Computed values

TiRh4ZnCdAl [P4mm] (+3% axial strain along [001] at fixed cross-section) was studied in r2SCAN, where its density of states within about 0.4 eV of the Fermi level equals 0.292 states/eV per atom, its energy relative to the unstrained cell equals 9.971 meV/atom and its uniaxial stress, positive in tension equals 7.650 GPa. Within HSEsol, Cu5Au5Sn2 [P2] (at 5 GPa) is found to have a density of states within about 0.4 eV of the Fermi level of 0.223 states/eV per atom. Within TM, Pd3Cd7 [Im-3m] (on the lattice of Pd3Ga7) (remark: doubtful) is found to have a density of states within about 0.4 eV of the Fermi level of 0.325 states/eV per atom. NpGa3 [P4/mmm] ([110] axis strained uniaxially by +2.25%) was studied in PBEsol+SOC (remark: not the ground state), where its density of states within about 0.4 eV of the Fermi level equals 1.528 states/eV per atom, its largest spin moment on one atom equals 3.046 μB and its largest orbital moment on one atom, in size equals 3.078 μB. Measurements on unstrained NpGa3 (Pm-3m) find an ordered moment of 1.56 μB (polycrystal, for Np, 237Np Mössbauer hyperfine field). WNb3S7Te [Pm] (+2.4% biaxial strain in the (001) plane) was studied in vdW-DF-C09, where its density of states within about 0.4 eV of the Fermi level equals 0.610 states/eV per atom. Nb2MoWO10 [P-4m2] was studied in mBEEF, where its density of states within about 0.4 eV of the Fermi level equals 0.300 states/eV per atom. Within r2SCAN, BeIn5O8 [F-43m] is found to have a density of states within about 0.4 eV of the Fermi level of 0.105 states/eV per atom. TaFeB2 [Pnma] was studied in PBEsol, where its density of states within about 0.4 eV of the Fermi level equals 0.559 states/eV per atom. Within r²SCAN+D3(BJ), Sn2Pt3S5Se5 [P3m1] (8 GPa) is found to have a density of states within about 0.4 eV of the Fermi level of 0.145 states/eV per atom. Within mBEEF, MoCoGe [Pnma] (remark: doubtful: the average over energy may be far from the value at the Fermi level itself, and can even change the other way) is found to have a density of states within about 0.4 eV of the Fermi level of 0.820 states/eV per atom. ScTiHf2Pd12 [I4/mmm] (-1.5% axial strain along [100] at fixed cross-section) was studied in PBEsol, where its density of states within about 0.4 eV of the Fermi level equals 0.180 states/eV per atom, its energy relative to the unstrained cell equals 3.864 meV/atom and its uniaxial stress, positive in tension equals -5.507 GPa. Within LDA, SrRuCoO6 [P-31m] is found to have a density of states within about 0.4 eV of the Fermi level of 0.614 states/eV per atom, a spin polarisation near the Fermi level of -16.80 % and a largest spin moment on one atom of 1.075 μB. Within SG4, Ta4Nb7 [P-1] (9 GPa) is found to have a density of states within about 0.4 eV of the Fermi level of 1.367 states/eV per atom. Ti12Cu3Ni [I4/mmm] ([110] axis strained uniaxially by +1%) was studied in optB88-vdW, where its density of states within about 0.4 eV of the Fermi level equals 1.088 states/eV per atom. Sr2LaFe3O9 [P-3m1] (+1% (0001) biaxial strain, out-of-plane dimension fixed) was studied in r2SCAN, where its density of states within about 0.4 eV of the Fermi level equals 0.210 states/eV per atom, its spin polarisation near the Fermi level equals -3.46 %, its largest spin moment on one atom equals 3.561 μB, its energy relative to the unstrained cell equals 2.317 meV/atom and its mean in-plane stress, positive in tension equals 3.658 GPa. As measured, unstrained Sr2LaFe3O9 (P-3c1) has an ordered moment of 2.53 μB (for Fe, 5 K, neutron powder diffraction). HfZr2TaSe8 [P2/m] (+2.4% uniaxial strain along [100]) was studied in rev-vdW-DF2, where its density of states within about 0.4 eV of the Fermi level equals 0.327 states/eV per atom, its energy relative to the unstrained cell equals 4.609 meV/atom and its uniaxial stress, positive in tension equals 2.570 GPa.